Simulation summary

PET-OMAD-S (machine-learned potential) run on AlB2-type NbB2 (space group P6/mmm) finished: elastic stiffness coefficient c44 = 219.7 GPa, max. Γ phonon freq. (computed cell) = 763.5 cm⁻¹, Poisson's ratio (Voigt–Reuss–Hill average) = 0.207, polycrystalline longitudinal sound velocity = 8.461 km s⁻¹, S-wave velocity of the polycrystalline material = 5.144 km s⁻¹, Debye temperature from elastic constants = 810.2 K [lab value: Debye temperature 846 K (polycrystal, calorimetric, low-temperature specific heat)]